compound	space group	method	average volume per atom [Å^3/atom]	observed
Re₅TaTi₂N₁₂	Amm2, No. 38	r²SCAN	10.8	-
Ga₂PtRu	Fm-3m, No. 225	r²SCAN	14.0	-
ThSe₂	P-3m1, No. 164	r2SCAN+rVV10	33.3	ThSe2 (Pnma): volume = 25.41 Å³/atom (diffraction)
CoYO₃	P2₁/m, No. 11	r2SCAN+U	11.4	-
PdBa₂O₃	Immm, No. 71	r2SCAN+rVV10	17.2	volume = 17.39 Å³/atom (diffraction)
MoMgSr₂O₆	I4/m, No. 87	r2SCAN+U	12.3	MoMgSr2O6 (P-1): volume = 12.27 Å³/atom (diffraction)
InHg₃AgTeS₄	P1, No. 1	r2SCAN+rVV10	26.6	-
GaCd₂Cu₃	R-3m, No. 166	r²SCAN	14.8	-